SrBiO2Br (Cmcm): calculated and measured properties

Volume: calculated: r²SCAN+rVV10 20.69 Å³/atom; LDA 20.09 Å³/atom; GGA-PBE 22.1 Å³/atom; GGA-PBEsol 20.64 Å³/atom; SevenNet-l3i5 (machine-learned potential) 22.19 Å³/atom; HSE06+D3 20.01 Å³/atom; PET-OMat-S+D3(BJ) (machine-learned potential) 21.01 Å³/atom; rev-vdW-DF2 21.11 Å³/atom; vdW-DF3-opt2 20.89 Å³/atom; HSE06 21.41 Å³/atom; r²SCAN+SOC 21.25 Å³/atom; HSEsol 20.42 Å³/atom; r²SCAN 21.27 Å³/atom; MACE-MPA-0 (machine-learned potential) 22.16 Å³/atom | experiment: 20.88 Å³/atom (diffraction)